Calculated properties

According to BLYP+D3(BJ), the Mg3Hg2Se5(100) surface (I-4m2) (film thickness 8.5 Å) has a computed E_gap of 1.43 eV.
At the PBEsol level, a slab model of the (100) surface of MgYAl4 (t_film ≈ 9 Å, surface ∥ parent {11-20}_hex, Zn replacing the outermost Mg) shows a computed E_gap of 0.00 eV.
According to PBEsol, Sr3In2P4 (Pnnm) has a computed E_gap of 0.58 eV.
At the HSE12s level, the (100) surface of LaPdZnGa2 (I-4m2) (6.5 Å film) shows a computed E_gap of 0.00 eV.
At the LDA level, Mg2SeI2 (R-3m) shows a computed E_gap of 2.45 eV.
At the HSE06 level, the laurionite-type BaHOCl(010) surface (film thickness 4.8 Å) shows a computed E_gap of 5.81 eV.
According to ωB97X, MgZnSi2Sb2As2 (C2) has a computed E_gap of 5.12 eV.
At the ωB97X level, CuAgZnSnS4 (I-4) shows a computed E_gap of 5.87 eV. Measurements on CuAgZnSnS4 (I-4) find a band gap of 1.57 eV (film, reflectance).
According to HSE06, the Pb2SeTe(100) surface (Pmmn) (film thickness 4.4 Å) has a computed E_gap of 1.55 eV. Measurements on bulk PbSe0.5Te0.5 (alloy, Fm-3m) find a band gap of 0.3 eV (300 K, optical gap).
According to TASK, a two-dimensional structure of Ca2CdI6 (C2/m) (layer count 1) has a computed E_gap of 4.03 eV.
At the HSE06 level, the Co2Ge(100) surface (Pnma) (film thickness 4.9 Å) shows a computed E_gap of 0.00 eV. Measurements on bulk Co2Ge (hexagonal, P63/mmc) find a band gap of 0 eV (metallic, no gap).
According to mTASK, P2Se3 (P21/c) has a computed E_gap of 3.01 eV.
At the HSE06 level, the MnFe2Ni(11-20) surface (P3m1) (film thickness 6.1 Å) shows a computed E_gap of 0.00 eV.
At the HISS level, LiSbO3 (R-3c) shows a computed E_gap of 4.87 eV.
At the LDA level, a two-dimensional structure of B2S2O9 (C2) (3 layers thick) shows a computed E_gap of 7.61 eV.
At the HSE06 level, the (11-20) surface of Co2Ag3Cu (P3m1) (8.1 Å film) shows a computed E_gap of 0.00 eV.
At the TASK level, the RbCdIrCl6(11-20) surface (P312) (film thickness 9.8 Å) shows a computed E_gap of 1.67 eV.
According to PBEsol, the (010) surface of Na2HgF4 (C2/m) (5.1 Å film) has a computed E_gap of 1.78 eV.
At the HISS level, CsRhSe2 (P-3m1) shows a computed E_gap of 2.25 eV.
According to HSE06, YIr3Al2 (P6/mmm) has a computed E_gap of 0.00 eV.
According to r2SCAN, MoNiAu2 (P4mm) has a computed E_gap of 0.00 eV.
At the PBEsol level, BaMnP2O7 (P-1) shows a computed E_gap of 1.90 eV.
According to r2SCAN0, InGaB4As6 (Cm) has a computed E_gap of 1.72 eV.
According to BEEF-vdW, the Ti2Sn(001) surface (I4/mmm) (film thickness 18.0 Å) has a computed E_gap of 0.00 eV.